Within DD-RSH-CAM, monoclinic YGdO₄ (space group Cm) is found to have a net spin moment of 1.17 μB per atom.
tetragonal Ga₂Mn₂Y (space group I4/mmm) was studied in HSE06 hybrid DFT (remark: not the ground state), where its net spin moment equals 1.45 μB per atom.
Within r2SCAN+rVV10, tetragonal NiSr₂O₃Br (space group P4/nmm) (cell parameters taken from Sr₂NiO₃Cl) is found to have a net spin moment of 0.14 μB per atom.
rhombohedral Cr₂Ba₃O₈ (space group R3̄m) (+0.75% biaxial strain parallel to (101̄0)) was studied in DFT-LDA, where its net spin moment equals 0.15 μB per atom.
Within HSE06 hybrid DFT, monoclinic FeCaSrN₂ (space group C2/m) (-2.25% strain along [100], no Poisson relaxation) is found to have a net spin moment of 0.00 μB per atom.
Within HSE06 hybrid DFT, monoclinic PuGe₂ (space group C2/c) ([001] axis strained uniaxially by +0.75%) is found to have a net spin moment of 0.00 μB per atom.
Co9AuSn2 (space group P-3m1) was studied in r2SCAN meta-GGA, where its net spin moment equals 1.22 μB per atom.
Experimentally, NbCo2Al (Fm-3m) at ambient pressure has a saturation moment per atom of 0.3375 μB. Heusler NbCo2Al (space group Fm-3m) (at 8 GPa) was studied in DFT (PBEsol) (remark: doubtful: the smearing may have much effect on the result), where its net spin moment equals 0.49 μB per atom.
NbCo2Sb (space group Fm-3m) was studied in SCAN, where its net spin moment equals 0.99 μB per atom.
Experimentally, SnCoMn2 (F-43m) at ambient pressure has a saturation moment per atom of 0.745 μB (polycrystal, 5 K, SQUID). Within DFT (PBEsol), cubic SnCoMn₂ (space group F4̄3m) (at a pressure of 20 GPa) is found to have a net spin moment of 0.75 μB per atom.
monoclinic PdFe₃ (space group P2/m) was studied in PBEsol+SOC, where its net spin moment equals 2.10 μB per atom.
Within r2SCAN meta-GGA, orthorhombic Cr₅Si (space group Cmmm) (at a pressure of 5 GPa) (remark: doubtful) is found to have a net spin moment of 0.34 μB per atom.